DFT results

PBE run on Er6CrCoGa (Immm) finished: lattice constant a = 9.379 Å, lattice constant b = 9.522 Å, lattice constant c = 9.691 Å
r2SCAN run on GdPdGe (P-62m) finished: transverse speed of sound in a polycrystal = 2.258 km/s, elastic Debye temperature = 278.0 K
r2SCAN run on Ag4CuIn3 (P3m1), +1.6% biaxial strain in the (11-20) plane finished: lattice constant a = 3.132 Å, lattice constant c = 18.47 Å, density = 9.030 g/cm³, mean distance to the nearest neighbour = 2.861 Å, shortest distance from Cu to its first shell of neighbours = 2.683 Å, longest distance from Cu to its first shell of neighbours = 2.756 Å
rev-vdW-DF2 run on MoW2S4Se2 (P-3m1) finished: formation energy = -0.6 eV per atom
rVV10 run on C10H8N6 (P21), at 1.5 GPa finished: volume = 9 Å³ per atom; vs experiment: C10H8N6 (P21) at ambient pressure: volume 10.59 Å³/atom (172 K, diffraction)
AM05 run on FePd4 (I4/m), spins up-up-down finished: magnetic moment = 0.3 μB per atom
PBEsol run on La3SnN2 (I4/mmm), at 1 GPa finished: density of states within about 0.2 eV of the Fermi level = 0.582 states/eV per atom
MACE-MPA-0 (machine-learned potential) run on HfTi5Ga2O2 (Amm2) finished: lowest optical phonon at the zone centre (negative if imaginary) = 93.65 cm⁻¹